DFT results

At the PBEsol level, CaCu<sub>2</sub>SiTe<sub>4</sub> (I-42m) shows a D<sub>calc</sub> of 5.074 g/cm3, a mean nearest-neighbor separation of 2.610 Å, an a-axis lattice constant of 6.480 Å, a c lattice constant of 11.00 Å and a mean bond length between the Ca site and its 4 nearest neighbours of 3.036 Å.
At the LDA level, Fe<sub>2</sub>CO (R-3m) shows a D<sub>calc</sub> of 7.058 g/cm3, a mean nearest-neighbor separation of 1.966 Å, an a-axis lattice constant of 2.855 Å, a c lattice constant of 13.96 Å and a mean bond length between the Fe site and its 6 nearest neighbours of 2.025 Å.
According to PBEsol, NbSiC<sub>2</sub> (P3m1) has a D<sub>calc</sub> of 4.957 g/cm3, a mean nearest-neighbor separation of 1.960 Å, an a-axis lattice constant of 3.207 Å, a c lattice constant of 10.90 Å and a mean bond length between the Nb site and its 4 nearest neighbours of 2.064 Å.
According to PBE, Heusler SnMnNi<sub>2</sub> (Fm-3m) has a D<sub>calc</sub> of 8.690 g/cm3, a mean nearest-neighbor separation of 2.624 Å, an a-axis lattice constant of 6.059 Å and a mean bond length between the Sn site and its 8 nearest neighbours of 2.624 Å. In experiments on it, a = 6.046 Å (L2_1 Heusler austenite).
At the PBEsol level, rock-salt CdS (Fm-3m) (+3% biaxial strain in the (001) plane) shows a D<sub>calc</sub> of 5.847 g/cm3, a mean nearest-neighbor separation of 2.647 Å, a distance from cadmium to the closest atom in its first coordination shell of 2.647 Å, a distance from cadmium to the furthest atom in its first coordination sphere of 2.784 Å and a lattice strain Δd/d<sub>0</sub> of the (001) planes of -2.061 %. When unstrained CdS (phase not stated) is measured, the density is 4.82 g/cm³ (single crystal, hexagonal, class 6mm).
According to PBEsol, zinc-blende MgS has a D<sub>calc</sub> of 2.075 g/cm3, a mean nearest-neighbor separation of 2.447 Å, an a-axis lattice constant of 5.651 Å and a mean bond length between the Mg site and its 4 nearest neighbours of 2.447 Å. In the lab, it shows a = 5.62 Å (zincblende). In the lab, MgS (Fm-3m) shows a density of 2.68 g/cm³ (pycnometry).
At the rev-vdW-DF2 level, SnZnO<sub>2</sub> (P4/nmm) shows a D<sub>calc</sub> of 5.250 g/cm3, a mean nearest-neighbor separation of 2.141 Å, an a-axis lattice constant of 3.942 Å, a c lattice constant of 8.796 Å and a mean bond length between the Zn site and its 4 nearest neighbours of 2.012 Å.
According to PBEsol, Ti3Mo5 (C2/m) has a D<sub>calc</sub> of 8.441 g/cm3, a mean nearest-neighbor separation of 2.647 Å, an a-axis lattice constant of 10.32 Å, a lattice parameter b of 8.654 Å, a c lattice constant of 2.790 Å and an angle between the a and c axes of the conventional cell of 100.3 deg.
According to r²SCAN+rVV10, Hf2SeTe3 (P3m1) has a D<sub>calc</sub> of 7.649 g/cm3, a mean nearest-neighbor separation of 2.829 Å, an a-axis lattice constant of 3.836 Å, a c lattice constant of 13.95 Å and a mean bond length between the Hf site and its 6 nearest neighbours of 2.848 Å.
At the PBE level, Zr2BaCaO6 (P4/mmm, #123) shows a D<sub>calc</sub> of 5.159 g/cm3, a mean nearest-neighbor separation of 2.250 Å, an a-axis lattice constant of 4.187 Å, a c lattice constant of 8.370 Å and a mean bond length between the Zr site and its 6 nearest neighbours of 2.093 Å.
According to PBEsol, fluorite CdF<sub>2</sub> (-1.2% biaxial strain in the (001) plane) has a D<sub>calc</sub> of 6.495 g/cm3, a mean nearest-neighbor separation of 2.320 Å, a distance from cadmium to the closest atom in its first coordination shell of 2.320 Å, a distance from cadmium to the furthest atom in its first coordination sphere of 2.320 Å and a lattice strain Δd/d<sub>0</sub> of the (001) planes of 0.967 %. Experiment gives unstrained CdF2 (Fm-3m) a density of 6.33 g/cm³ (298 K).
According to PBEsol, FeCo (R-3m) has a D<sub>calc</sub> of 8.711 g/cm3, a mean nearest-neighbor separation of 2.484 Å, an a-axis lattice constant of 2.499 Å, a c lattice constant of 12.13 Å and a mean bond length between the Co site and its 12 nearest neighbours of 2.492 Å. In experiments on FeCo (wairauite, Pm-3m), the density is 8.2 g/cm³.
At the PBEsol level, Mg<sub>3</sub>Cd<sub>2</sub>S<sub>3</sub>Se<sub>2</sub> (R3m) shows a D<sub>calc</sub> of 3.686 g/cm3, a mean nearest-neighbor separation of 2.500 Å, an a-axis lattice constant of 4.132 Å, a c lattice constant of 50.44 Å and a mean bond length between the Mg site and its 4 nearest neighbours of 2.519 Å.
According to rev-vdW-DF2, 1T-IrTe<sub>2</sub> has a D<sub>calc</sub> of 10.06 g/cm3, a mean nearest-neighbor separation of 2.672 Å, an a-axis lattice constant of 3.962 Å, a c lattice constant of 5.432 Å and a mean bond length between the Ir site and its 6 nearest neighbours of 2.672 Å. When it is measured, the density is 10.3 g/cm³ (X-ray density) and a = 3.93, c = 5.399 Å (300 K, synchrotron powder diffraction).
At the LDA level, CrLiS<sub>2</sub> (P-3m1) shows a D<sub>calc</sub> of 3.473 g/cm3, a mean nearest-neighbor separation of 2.408 Å, an a-axis lattice constant of 3.420 Å, a c lattice constant of 5.810 Å and a mean bond length between the Cr site and its 6 nearest neighbours of 2.362 Å. In experiments on CrLiS2 (P-3m1), the density is 3.26 g/cm³ (ordered NiAs type, X-ray density, X-ray diffraction) and a = 3.464, c = 6.037 Å (filled CdI2 type, 293 K).
According to PBEsol, Ga<sub>9</sub>ScLa<sub>2</sub> (P-3m1) has a D<sub>calc</sub> of 6.651 g/cm3, a mean nearest-neighbor separation of 2.906 Å, an a-axis lattice constant of 6.051 Å, a c lattice constant of 7.481 Å and a mean bond length between the Ga site and its 12 nearest neighbours of 3.039 Å.